Task: estimate the DFT-r2SCAN result for Fe1 K3 O3 (No. 12).
Answer: energy of formation -1.6 eV/atom

Task: estimate the DFT-r2SCAN result for Al6 Co1 Cu1 (No. 26).
Answer: energy of formation -0.2 eV/atom

Task: estimate the DFT-r2SCAN result for Al1 Ni1 Rh1 Zn1 (No. 160).
Answer: energy of formation -0.7 eV/atom

Task: estimate the r2SCAN+rVV10 result for TaO2Cl2 (Cccm).
Answer: energy of formation -2.2 eV/atom

Q: What does DFT-r2SCAN give for Si1 Sr1 (No. 71)?
A: The energy of formation is -0.5 eV/atom.
Measurements on Si1 Sr1 (Cmcm) find a formation enthalpy of -103.4 kJ/mol (powder, 298 K, Knudsen effusion mass spectrometry and weight loss).

Task: estimate the DFT-r2SCAN result for F4 Gd1 K1 (No. 174).
Answer: energy of formation -4.0 eV/atom

Task: estimate the DFT-r2SCAN result for Li6 Nb1 O6 Rb1 (No. 166).
Answer: energy of formation -2.3 eV/atom

Task: estimate the DFT-PBEsol result for Ca1 Lu2 O4 (No. 63).
Answer: energy of formation -3.4 eV/atom